Compound & Space group & Case & experiment & Theory & Remark & Result \\
\hline
CTe2 & Ibam & at 6 GPa & - & rVV10 & - & volume per atom 22.3 Å³/atom \\
V$_4$N (vanadium nitride) & Pm-3m & (110) in-plane biaxial strain of +1%, no out-of-plane cell relaxation & - & r2SCAN+rVV10 & - & electronic density of states near the Fermi level (within about 0.2 eV) 1.157 states/eV per atom; energy relative to the unstrained structure 3.353 meV per atom; mean in-plane stress (negative in compression) 4.435 GPa \\
molybdenum diphosphide & Cmc2$_1$ & external pressure of 12 GPa & MoP2 (Cmc21): a = 3.145, b = 11.184, c = 4.984 Å (X-ray powder diffraction, on the paper's own axes) & DFT-r2SCAN & - & a-axis length 3.093 Å; b lattice parameter 11.03 Å; c 4.893 Å; density ρ 6.283 g/cc; nearest-neighbor distance averaged over all atoms 2.233 Å; shortest center-to-vertex distance in the Mo coordination polyhedron 2.444 Å \\
NaCaP (sodium calcium phosphide) & F-43m & - & - & DFT-HSE06 & - & volume per atom 25.8 Å³/atom \\
Li2ScGaSe2Te2 & P1 & - & - & DFT-PBEsol & doubtful & conduction-band effective mass 0.71 m_e \\
Br$_2$CdI$_4$InRb & C2 & (001) plane strained biaxially by -0.75% & - & DFT-r2SCAN & - & computed minimum direct band gap 2.483 eV \\
CuCo2CrO4 & C2/m & +1.6% biaxial strain in the (001) plane & - & DFT-PBEsol & - & a-axis length 11.66 Å; b lattice parameter 2.893 Å; c 4.859 Å; density ρ 6.112 g/cc; nearest-neighbor distance averaged over all atoms 1.899 Å; shortest center-to-vertex distance in the Cu coordination polyhedron 1.896 Å \\
TlZn2I5 & C2 & - & - & DFT-PBEsol & without LO-TO splitting & top zone-centre optical mode 201 cm-1 \\
CoCu$_2$GeSe$_4$ & I-42m & - & - & DFT-PBEsol & not the ground state & net magnetic moment μ 0.30 Bohr magnetons per atom \\
Ir-Mn compound IrMn$_8$ & I4/mmm & - & - & DFT-r2SCAN & not the ground state; doubtful: two programs disagree under PBEsol & electronic density of states near the Fermi level (within about 0.2 eV) 1.349 states/eV per atom \\
TlAuSe (thallium gold selenide) & Cmcm & fixed KAuSe cell & - & DFT-r2SCAN & - & conduction-band effective mass 0.25 m_e \\
O3-NaScO2 & R-3m & - & - & DFT-HSE06 & - & computed energy gap 5.84 eV \\
ScCsSe2 & R-3m & - & - & AM05+U & - & hole effective mass m$_h$* harmonically averaged over directions 0.375 m_e \\
BCo$_6$Sn$_2$ & P-62m & fixed Co$_6$BGe$_2$ cell & - & DFT-r2SCAN & - & net magnetic moment μ 0.74 Bohr magnetons per atom \\
CrPd9Ag2 & P4/mmm & spins alternating (100) planes & - & DFT-PBEsol & - & volume per atom 14.7 Å³/atom \\
In-Pb compound In$_7$Pb$_5$ & Pmm2 & (001) plane strained biaxially by +1.5% & - & DFT-r2SCAN & - & longest In bond length in the first coordination shell 3.727 Å; lattice strain Δd/d$_0$ of the (001) planes -2.051 % \\
Bi$_4$CsK$_2$RbSr$_4$ & I4mm & (001) plane strained biaxially by +1.6% & - & DD-PBE0 & - & computed energy gap 1.10 eV \\
FeCoNi2 & I4/mmm & -1.2% biaxial strain in the (001) plane & - & EAM (force field) & - & volume per atom 11.1 Å³/atom \\
Ga$_3$InP$_2$Sb$_2$ & Cmm2 & -1.5% strain applied along the [100] axis & - & DFT-r2SCAN & - & energy relative to the unstrained structure 1.915 meV per atom; uniaxial tensile stress (negative in compression) -1.542 GPa \\
C$_{14}$H$_4$S$_{12}$ & P-1 & (010) plane strained biaxially by -1.2% & - & rVV10 & doubtful & conduction-band effective mass 2.36 m_e \\
At$_3$P & R-3 & - & - & DFT (LDA) & - & conduction-band effective mass 0.24 m_e \\
distrontium iridium tetroxide & P2/m & - & Sr2IrO4 (I41/acd): saturation moment per atom 0.02 μB (weak ferromagnetic moment from spin canting, approximate) & optB88-vdW & - & net magnetic moment μ 0.14 Bohr magnetons per atom \\
In$_2$AlSb$_3$ (indium aluminum antimonide) & Cmcm & - & - & DFT-PBEsol & - & a-axis length 5.868 Å; b lattice parameter 18.94 Å; c 5.498 Å; density ρ 6.759 g/cc; nearest-neighbor distance averaged over all atoms 2.909 Å \\
Ag2HgBr2I2 & P1 & - & - & r2SCAN+SOC & - & computed minimum direct band gap 1.458 eV \\